HSE06@PBE gives W3MoS4Se4 (Cm) ([001]–[010] shear strain: +4.5%) a theoretical smallest direct gap of 1.792 eV. GW (G₀W₀@PBE) gives GeSi5 (P3m1) (at 1 GPa) a theoretical smallest direct gap of 1.928 eV. revTPSS predicts that GeTiO2Se (Pmm2) has a theoretical smallest direct gap of 0.643 eV. PBE0@PBE predicts that In5AlN6 (Cm) (+1.5% uniaxial strain parallel to [100]) (remark: doubtful: the smearing may have much effect on the result) has a theoretical smallest direct gap of 1.597 eV. HSE06@PBE predicts that SnS2 (Fd-3m) has a theoretical smallest direct gap of 2.030 eV. Experiment gives SnS2 (CdI2 type (C6), P-3m1) a smallest direct gap of 2.88 eV (direct transition, optical absorption). DFT (PBEsol) predicts that Hf3Zr3N4O6 (Cm) ([001]–[100] shear strain: +2.25%) has a theoretical smallest direct gap of 2.914 eV. HSE06@PBE gives HfZrO4 (hafnium zirconate) (P2_1) (biaxially strained by +2.4% in the (001) plane, cell otherwise fixed) a theoretical smallest direct gap of 6.151 eV. SCAN predicts that Mo2SeTe3 (P3m1) has a theoretical smallest direct gap of 0.865 eV. DFT (PBEsol) predicts that TiGeC2 (P3m1) (at the lattice parameters of TiSiC2) has a theoretical smallest direct gap of 1.389 eV. HSE06@PBE gives Mg3ZnS2Se2 (I4/mmm) a theoretical smallest direct gap of 2.025 eV. HSE06@PBE predicts that MgTe3 (P-42_1m) has a theoretical smallest direct gap of 1.152 eV. HSE06@PBE predicts that BiTeCl (bismuth tellurium chloride) (P6_3mc) ((0001)-plane biaxial strain: +2%) has a theoretical smallest direct gap of 1.530 eV. Measurements on BiTeCl (P63mc) find a band gap of 0.77 eV (an absorption edge that doping may raise slightly, at 5 K, by infrared transmission, on thin flakes).